Computed values

Cs3Ni2F7 (space group I4/mmm, no. 139) | r²SCAN+U | ω_max(Γ) without LO-TO splitting: 420 cm^-1 | strongest IR peak intensity normalized to the sum of all IR intensities: 44 % | integrated molar absorption coefficient of the strongest IR line: 1033 km/mol per formula unit | total integrated infrared absorption intensity per unit volume: 11.64 km/mol per Å³ | frequency of the most intense IR-active mode: 238 cm^-1
Sc3TaN4 (space group P63/mmc) | DFT (r2SCAN) | K_0: 252 GPa
skutterudite IrP3 | hybrid DFT (HSE06) | computed direct band gap: 1.07 eV
K2AuBi (space group Cmcm, no. 63) | r²SCAN+rVV10 | elastic shear modulus: 8 GPa | E-modulus: 22 GPa
SmAuAs2 (space group Pnma) | r²SCAN with the coupling to phonons | Sommerfeld constant γ from r2SCAN: 1.34 mJ/(mol K²)
Fe4Co3 (space group R-3m, no. 166) | DFT (r2SCAN) | elastic shear modulus: 107 GPa | E-modulus: 271 GPa
Zn5Se4S(11-23) slab (space group R3m, no. 160) | DFT (r2SCAN) | surface energy σ: 0.56 J/m²
Cd2MnTe3 (space group P3m1, no. 156) | DFT (r2SCAN) | largest local moment: 4.41 μB | saturation magnetisation μ_0M_s: 0.00 T | ferromagnetic stabilization energy relative to the lowest competing magnetic order: -40 meV per magnetic atom
VW (space group Pm-3m) | DFT (r2SCAN) | magnetization M: 0.00 μ_B/atom
Sc2WO6 (space group P42/mnm, no. 136) | MPB, on r²SCAN with the gap of HSE06 | min. wavelength for anomalous dispersion (negative β_2) in a waveguide: 634 nm
Ba2InTaO6 (space group Fm-3m), temperature: 300 | hybrid DFT (HSE06) | phonon thermal conductivity along c at 300 K from Boltzmann transport calculations with the HSE06 hybrid functional: 5.56 W/m-K
Ba2VCl6 (space group P21/c, no. 14) | DFT (r2SCAN) | ΔE_f: -2.54 eV/atom
Sc3MgIn4 (space group I4/mmm, no. 139) | r²SCAN+rVV10 | elastic shear modulus: 45 GPa | E-modulus: 112 GPa
Al2SiSe (space group I-42d) | rev-vdW-DF2 | ΔE_f: -0.33 eV/atom
hexagonal La2O2S (space group P-3m1, no. 164) | G0W0 with spin-orbit coupling | computed E_gap: 4.64 eV
CaC2-type BaO2 | DFT (r2SCAN) | r2SCAN-calculated ε_inf: 3.36
Ti5Ga2C3 (space group R-3m, no. 166) | DFT (r2SCAN) | rms Fermi velocity: 4.56 10⁵ m/s | a-axis plasma energy ħω_p: 4.20 eV | b-axis plasma frequency: 4.20 eV | unscreened plasma frequency along c: 1.33 eV
TaRu (space group P4/mmm, no. 123) | DFT (r2SCAN) | magnetization M: 0.00 μ_B/atom
Zn2GeSiN4 (space group P21, no. 4) | DFT (r2SCAN) | average volume per atom: 10.8 Å³ per atom
InTe (space group Fm-3m, no. 225) | DFT (r2SCAN) | ΔE_f: -0.40 eV/atom [observed: InTe (I4/mcm): formation enthalpy = -71.2 kJ/mol (298.15 K, direct synthesis in a calorimetric bomb)]
Ca4SnS5(112) slab (space group I4/mmm, no. 139) | DFT (r2SCAN) | surface energy σ: 0.46 J/m²
Ruddlesden-Popper Sr2CoO4 | DFT (r2SCAN) | magnetization M: 0.31 μ_B/atom
ThMnCo4 (space group P-6m2, no. 187) | DFT (r2SCAN) | average volume per atom: 14.7 Å³ per atom
Ba3Pd6Tl5 (space group Immm) | DFT (r2SCAN) | average volume per atom: 24.8 Å³ per atom